We ran r²SCAN on orthorhombic iron tetraboride (+2% axial strain in the [010] direction) and found that its volume is 7.2 Å³/atom. In the lab, unstrained FeB4 (Pnnm) shows a volume of 7.28 Å³/atom (diffraction). We ran HSE on CdLaAu2Zn2 in P-3m1 (+1.5% axial strain in the [11-20] direction) and found that its computed band gap is 0.00 eV. When La5AuS8 in I-4 is calculated with HSE, the computed band gap is 1.64 eV. We ran GGA-PBEsol on AgCu4NiSn2 in Pm and found that its volume is 14.3 Å³/atom. When Cu2GeSb2 in I-42d is calculated with PET-OMat-S (machine-learned potential) (remark: without LO-TO splitting), the highest zone-center phonon is 222 cm-1. When TaCoIrNi in Pmmm is calculated with HSE, the magnetic moment is 0.27 μB/atom. We ran HSE on Nb2VSiGe5 in C2 and found that its volume is 15.2 Å³/atom. When ordered Cs0.5Rb0.25K0.25CdP in C2/m ((010) in-plane biaxial strain of +2%, no out-of-plane cell relaxation) is calculated with HSE, the computed smallest direct gap is 0.843 eV.